Calculated properties

[LDA] zinc-blende CdS [F-43m], at 2 GPa: atomic volume = 23.1 Å^3/atom; vs measured: CdS (F-43m) at ambient pressure: volume = 24.81 Å³/atom (diffraction)
[PET-OMat-S (machine-learned potential)] tetragonal ordered PbHf0.5Ti0.5O3 [P4mm], at a pressure of 10 GPa: atomic volume = 12.8 Å^3/atom
[PET-OMat-S (machine-learned potential)] HfMn6Sn6 [P6/mmm], -0.75% biaxial strain in the (0001) plane: atomic volume = 17.3 Å^3/atom
[AM05] gamma-TiAl [P4/mmm]: atomic volume = 15.8 Å^3/atom
[MACE-MPA-0 (machine-learned potential)] tetragonal zirconia, at a pressure of 7.5 GPa: atomic volume = 11.3 Å^3/atom; vs measured: ZrO2 (P42/nmc) at ambient pressure: volume = 11.16 Å³/atom (diffraction)
[PET-MAD-S 1.6 (machine-learned potential)] In3GaP4 [I422]: atomic volume = 19.8 Å^3/atom
[PBEsol] tetragonal ScAu2 [I4/mmm]: atomic volume = 17.8 Å^3/atom
[PET-OMat-S (machine-learned potential)] NbW2SnSi5 [Cm]: atomic volume = 15.1 Å^3/atom
[PBEsol] trigonal Co2PdSi6 [P-3m1]: atomic volume = 13.5 Å^3/atom
[SevenNet-l3i5+D3(BJ) (machine-learned potential)] trigonal tellurium: atomic volume = 32.2 Å^3/atom; vs measured: volume = 33.77 Å³/atom (diffraction)
[PET-OMat-S (machine-learned potential)] rhombohedral ZrMoMn2Ru4 [R-3m]: atomic volume = 15.0 Å^3/atom
[PBE] Pb3SnS2Se2 [Pmmm]: atomic volume = 28.1 Å^3/atom